Computed values

Y2PF3 (space group Cmmm), at 2 GPa by r²SCAN -> directionally averaged hole effective mass (harmonic mean) 2.259 m_0
GeSi11 (space group P-4m2), ε_biax = +1.2% in the (001) plane by Tersoff (force field) -> V/N 20.5 A^3/atom
H2PbFe2As2O10 (space group C2/m), ε_biax = -1% in the (100) plane by GGA-PBE -> cell parameter a 9.391 angstrom, lattice parameter b 6.193 angstrom, unit-cell parameter c 7.650 angstrom, density ρ 5.182 g cm⁻³, mean distance to the closest neighbouring atom 1.629 angstrom, shortest As–neighbor distance in the first coordination shell 1.690 angstrom [experimental value: H2PbFe2As2O10 (C2/m): a = 9.066, b = 6.286, c = 7.564 Å (X-ray structure refinement, on the paper's own axes); unstrained H2PbFe2As2O10 (carminite, Cccm): density 5.22 g/cm³]
AlVN2H (space group P-6m2) by GGA-PBEsol -> magnetic moment 0.14 μB/atom
Al4P3Sb (space group R3m), +2% uniaxial strain along [0001], other dimensions held by r²SCAN -> calculated band gap 0.33 eV
Sc3InN4 (space group C2/c) by GGA-PBE (remark: doubtful: it includes the strain energy of another functional's geometry) -> heat of formation -1.55 eV atom⁻¹
NbWTe4 (space group P-6m2) by GGA-PBE -> N(E) within ~0.2 eV of EF 0.577 states/eV per atom
BaSrTi2O6 (space group Pmm2), at 6 GPa by GGA-PBEsol -> V/N 11.8 A^3/atom